Compound & Space group & Case & observed & Method & Remark & Result \\
\hline
rubidium germanium chloride & P2$_{1}$/m & - & - & r2SCAN & - & enthalpy of formation -1.50 eV/atom \\
ordered Cu$_{2}$MnSi$_{0.5}$Ge$_{0.5}$S$_{4}$ & Pm & - & - & LDA & - & net spin moment 0.62 μB/atom \\
Na3AsSe4 & P-421c & - & - & PBE & - & m$_{h}$* (harmonic average over directions) 0.808 m0; Voigt–Reuss–Hill shear modulus 7.27 GPa; polycrystalline Young's modulus (Hill) 19.39 GPa; elastic modulus C$_{11}$ 33.25 GPa; elastic modulus C$_{12}$ 12.39 GPa \\
Co$_{8}$WTaTi$_{2}$ & P3m1 & - & - & PBE & - & enthalpy of formation -0.20 eV/atom \\
(11-20)-oriented ordered Ge$_{0.75}$Si$_{0.25}$ surface & R3m & hydrogen-terminated film, 4.0 Å thick & - & PBE & - & CBM depth below vacuum 2.62 eV \\
(11-20)-oriented Cd$_{2}$SrSb$_{2}$ surface & P-3m1 & t$_{film}$ = 9.6 Å & - & PET-OMat-S (machine-learned potential) & - & specific surface energy 0.40 J/m² \\
In$_{3}$NAs$_{2}$ & P3m1 & S$_{\mathrm{N}}$, sublattice concentration 1/4 & - & PBE+D3 & - & DOS near E$_{F}$ (about ±0.4 eV) 0.115 states/eV per atom \\
ordered Ge$_{0.5}$Si$_{0.5}$O$_{2}$ & Cmmm & Ge$_{\mathrm{Si}}$[0], supercell of 48 atoms & - & PBE+D3(BJ) & - & computed widest band gap in the vicinity of the Fermi level 2.662 eV; computed gap between the highest occupied and lowest unoccupied levels 2.662 eV \\
Ni2TlS2 & - & (101) film, about 7 Å thick, with O for the outermost S & - & PBEsol & - & average distance from each atom to its closest neighbor 2.122 Å; thickness d from the bottommost to the topmost atom 5.693 Å; separation between a replacement atom and the closest atom in the rest of the thin film 1.874 Å \\
ordered In$_{0.5}$Ga$_{0.5}$Te & R-3m & Va$_{\mathrm{Te}}$[0], supercell of 28 atoms & - & r2SCAN & - & average outward relaxation of the first-neighbor shell around the defect -0.292 Å; max. displacement of host atoms 0.770 Å \\
Al$_{6}$As$_{4}$SbP & Cm & - & - & PBE & - & unit-cell edge length a 7.071 Å; unit-cell edge length b 12.26 Å; lattice parameter c 7.070 Å; density 3.529 g/cm3; average distance from each atom to its closest neighbor 2.462 Å; β angle of the conventional unit cell 109.4 degrees \\
fcc gold & - & - & volume = 16.88 Å³/atom (293 K, diffraction) & EAM (force field) & - & average volume per atom 17.0 Å³ per atom \\
(0001)-oriented hcp potassium metal surface & P6$_{3}$/mmc & t$_{film}$ = 15.6 Å & K (Im-3m): work function = 2.15 eV (mean of literature values) & AM05 & - & WF 2.34 eV \\
ZnCd3TeSe2S & Cm & - & - & PBE+D3 & doubtful: it includes the strain energy of another functional's geometry & mixing enthalpy with respect to P-42m Zn$_{4}$TeSe$_{2}$S and P-42m Cd$_{4}$TeSe$_{2}$S 6.592 meV per atom \\
BiInSe3 & R3m & sheet, 2 layers & BiInSe3 (alloy, R-3m): band gap = 0.85 eV (film, optical) & PBE0@PBE & - & computed energy gap 1.73 eV \\
hafnium germanate & I4$_{1}$/a & - & - & HSE06@PBE & - & computed minimum direct energy gap 6.318 eV \\